Compound, Symmetry, System, Theory, Result, expt.
La2GeS, R-3m, -, r2SCAN+rVV10, mass density 5.63 g/cc; decomposition energy (negative if stable) 37 meV per atom; E_coh per atom 5.62 eV/atom; N(EF) 0.23 per eV per atom, -
AuCAs, P6_3mc, -, r2SCAN+rVV10, theoretical direct gap Eg^dir 0.44 eV, -
SrZnS2, P2_1/c, -, r2SCAN, formation energy from the elements -1.62 eV/atom, -
TiBe(310) slab, Pm-3m, -, r2SCAN, workfunction 3.87 eV, -
Sr2YPbN, P4/mmm, -, r2SCAN+rVV10, net magnetization 0.00 μ_B/atom, -
PdBe2, Fd-3m, -, PBEsol, bulk modulus B0 175 GPa, -
Lu2B4O9, C2, -, DD-r2SCANH with spin-orbit coupling, theoretical electronic band gap 8.62 eV, -
CoAlB3O7(OH), P2_1/m, -, HSE06, theoretical direct gap Eg^dir 4.40 eV, -
AlTiReO6, Cmmm, -, r2SCAN+U, maximum local magnetic moment 0.40 Bohr magnetons; magnetization 0.00 T; abs((N_↑ − N_↓)/(N_↑ + N_↓)) at EF 0.00 %; energy change from FM to the most stable non-FM ordering -17 meV per magnetic atom, -
La2GdScRuI5, P1, -, r2SCAN, theoretical electronic band gap 0.19 eV, -
KSrNbVO6, I4_122, "double counting: following, bands: r2scan, kelvin: 600", r2SCAN+DMFT at 600 K, "percentage of magnetic-ion-derived states at the poorer edge of the DMFT gap Eg, reported as 0 if Eg is zero or set by a wide band 0.00 %", -
MgAl2S4, Pna2_1, -, r2SCAN, cell volume per atom 22.4 A^3/atom, MgAl2S4 (Pnma): volume 19.10 Å³/atom (diffraction)
BiAsTeSe2, R3m, -, r2SCAN+rVV10, rigidity modulus 22 GPa; elastic modulus 55 GPa, -
KAlBi, P4/nmm, -, r2SCAN, cell volume per atom 34.7 A^3/atom, -
Pt2CuGe, I4/mmm, -, r2SCAN, mass density 15.40 g/cc; E_coh per atom 5.04 eV/atom; N(EF) 0.341 per eV per atom, -
PaNiSn, F-43m, -, r2SCAN, bulk modulus B0 114 GPa, -